Computed values

* RuNb3C2N2 in P3m1, on the lattice of TaNb3C2N2: DFT-r2SCAN average nearest-neighbor distance 2.175 Å, avg. NN distance at the Ru site (6 neighbors) 2.238 Å
* C₂H₁₂Ga₂N₂ in P2₁/c, no. 14, under 4 GPa pressure: rVV10 lowest zone-center optical phonon frequency (negative if imaginary) 46.78 cm-1
* YBO₂Se in Cmc2₁, no. 36: SG4 computed VBM–CBM gap 2.3 eV; vs experimental value: band gap 3.45 eV (optical)
* rocksalt ScP in Fm3̄m, no. 225: DFT-r2SCAN ρ 3.342 g/cm^3, average nearest-neighbor distance 2.662 Å, a 5.324 Å, avg. NN distance at the Sc site (6 neighbors) 2.662 Å; vs experimental value: density 3.28 g/cm³ (X-ray), a = 5.312 Å (X-ray diffraction)
* W₂Mo₂SeTe₇ in Cm, no. 8, +2% equibiaxial strain in (100), other strain components zero: rev-vdW-DF2 strain energy per atom 9.465 meV per atom, direction-averaged in-plane stress σ_ip (positive for tension) 3.019 GPa
* Ba₄Sr₃MgGe₄ in Pm, no. 6, +0.75% equibiaxial strain in (001): DFT-PBEsol strain energy per atom 0.486 meV per atom, direction-averaged in-plane stress σ_ip (positive for tension) 0.346 GPa
* Na₂HgSiSSe₃ in Cm, no. 8: MACE-MPA-0 (machine-learned potential) (remark: without LO-TO splitting) maximum zone-center phonon frequency (no LO-TO splitting) 482 cm-1
* SrCaFeGeO₆ in P4₂/mmc, no. 131: TM density of electronic states g(E) within roughly 0.4 eV on either side of the Fermi level 0.201 states/eV per atom, spin polarisation in the vicinity of the Fermi level -5.82 %, maximum local spin moment 3.218 μB
* Al₃GaBP₅ in Cm, no. 8, uniaxial [001] strain of +2%, laterally clamped: DFT-HSE06 computed VBM–CBM gap 1.8 eV
* Co₂AgSb₄ in R3̄m, no. 166: DFT (LDA) E_f -0.1 eV per atom
* Pd₄Cu₃Ga in Cmmm, no. 65, Cmmm configuration, 42% heteroatomic pairs: DFT-r2SCAN (remark: doubtful: it includes the strain energy of another functional's geometry) E_f -0.3 eV per atom
* Ca₂MnBiO₆ in C2/m, no. 12: DFT-r2SCAN magnetic moment per atom 0.3 μB per atom
* Cu3Au-type PtCu₃, -1% equibiaxial strain in (110): PET-MAD-S 1.6 (machine-learned potential) strain energy per atom 2.453 meV per atom, direction-averaged in-plane stress σ_ip (positive for tension) -3.179 GPa
* WCu₄ in I4/m, no. 87, keeping the WNi₄ lattice: DFT-r2SCAN computed VBM–CBM gap 0.0 eV
* Pt₄NiCuGa₂ in P4/mmm, no. 123: DFT-HSE06 lowest zone-center optical phonon frequency (negative if imaginary) -28.79 cm-1
* Ti4FeAu3 in P4/mmm, +1.5% biaxial strain in the (110) plane, other dimensions held: SevenNet-0 (machine-learned potential) strain energy per atom 5.772 meV per atom, direction-averaged in-plane stress σ_ip (positive for tension) 3.603 GPa